Simulation summary

a (001)-oriented monoclinic V₈AlGe₂ surface (C2/m) (16.8 Å film) was studied in HSE06 hybrid DFT, where its calculated bandgap equals 0.00 eV. Within HISS, a (110)-oriented half-Heusler HfPtPb surface (F-43m) (4.5 Å film) is found to have a calculated bandgap of 0.55 eV. tetragonal MgSc₂Si₂ (P4/mbm) was studied in DFT (PBEsol), where its calculated bandgap equals 0.00 eV. Within optB88-vdW, monoclinic ordered Si₄Sn₁.₅Ge₁.₅C (C2) is found to have a calculated bandgap of 0.00 eV. Within DD-r²SCANH, orthorhombic Ba₃SrBi₂S (Immm) is found to have a calculated bandgap of 1.32 eV. A sheet of InTaOBr4 (C2) (2 layers) was studied in HSE06 hybrid DFT, where its calculated bandgap equals 1.59 eV. Within HSE06 hybrid DFT, a (001) film of NiPt (about 8 Å thick) is found to have a calculated bandgap of 0.00 eV. Within HSE12, the (100) surface of LaCoNiP2 (I-4m2) (5.7 Å film) is found to have a calculated bandgap of 0.00 eV. Within HISS, a (001)-oriented cubic CoAsTe surface (P2₁3) (11.8 Å film) is found to have a calculated bandgap of 1.18 eV. orthorhombic BaSrAgCuO₄ (Pmmm) was studied in HSE06 hybrid DFT, where its calculated bandgap equals 0.00 eV. Experimentally, U2Rh2In (P4/mbm) has a band gap of 0 eV (a metal, no gap). tetragonal U₂Rh₂In (P4/mbm) was studied in WC, where its calculated bandgap equals 0.00 eV. Experimentally, PbSnS2 (Pnma) has an optical gap of 1.05 eV. Within WC, orthorhombic PbSnS₂ (Pmmn) is found to have a calculated bandgap of 0.00 eV. Within HSE06 hybrid DFT, monoclinic Ba₄GeTeIBr (P2/m) is found to have a calculated bandgap of 0.65 eV. Within HISS, tetragonal UIr₂Ge₂ (P4/nmm) (remark: not the ground state) is found to have a calculated bandgap of 0.00 eV. hexagonal ZrTaW₄ (P6₃mc) was studied in HISS, where its calculated bandgap equals 0.00 eV. Within HSE06 hybrid DFT, a (10-10)-oriented hexagonal CaZnPb surface (P6₃mc) (12.2 Å film) is found to have a calculated bandgap of 0.00 eV. Within HSE06 hybrid DFT, a (11-20)-oriented trigonal Ca₂SnTe₃ surface (P-3m1) (11.1 Å film) is found to have a calculated bandgap of 1.26 eV. Bi2SiO5 (Cmc21) was studied in r2SCAN meta-GGA, where its calculated bandgap equals 3.27 eV. a (110)-oriented tetragonal VPd surface (P4/mmm) (3.8 Å film) was studied in HSE06 hybrid DFT, where its calculated bandgap equals 0.00 eV. a (110)-oriented cubic LaScGa₂ surface (Fm-3m) (7.5 Å film) was studied in DFT-LDA, where its calculated bandgap equals 0.00 eV. Within HSE06 hybrid DFT, a (100)-oriented tetragonal SrInP surface (P4/nmm) (8.6 Å film) is found to have a calculated bandgap of 0.00 eV. Within HSE12s, a (100)-oriented tetragonal SrZn₂AlSi surface (I4mm) (4.2 Å film) is found to have a calculated bandgap of 0.00 eV. MgPb2SSe2 (Imm2) was studied in DFT-LDA, where its calculated bandgap equals 0.48 eV. Within HSE06 hybrid DFT, a (11-20)-oriented trigonal RhNi₂Te₆ surface (P-31m) (6.7 Å film) is found to have a calculated bandgap of 0.00 eV. Within PBEsol+D3(BJ), monoclinic GeTeSe (P2₁/c) is found to have a calculated bandgap of 0.24 eV. Within HSE06 hybrid DFT, a slab cut parallel to the (100) plane of Ta₈Pd (about 10 Å thick) is found to have a calculated bandgap of 0.00 eV. Within HSE06 hybrid DFT, a (001)-oriented tetragonal Ti₂Au surface (I4/mmm) (16.7 Å film) is found to have a calculated bandgap of 0.00 eV. triclinic ordered AgBS₀.₅Se₁.₅ (P1) was studied in evGW0@PBEsol, where its calculated bandgap equals 2.48 eV. Within r2SCAN meta-GGA, a slab cut parallel to the (11-20) plane of Mn₃N (about 8 Å thick, with Re for the outermost Mn) is found to have a calculated bandgap of 0.00 eV. Within HSE06 hybrid DFT, monoclinic YSc₄AlN₆ (C2/m) (remark: doubtful: the cell's symmetry or starting geometry may have kept it from a lower structure) is found to have a calculated bandgap of 1.26 eV. a (001)-oriented triclinic Ni₈SnAs₂ surface (P-1) (12.0 Å film) was studied in r2SCAN meta-GGA, where its calculated bandgap equals 0.00 eV. Within HSEsol+SOC, a (110)-oriented cubic HfZrMoIr surface (F-43m) (9.2 Å film) is found to have a calculated bandgap of 0.00 eV.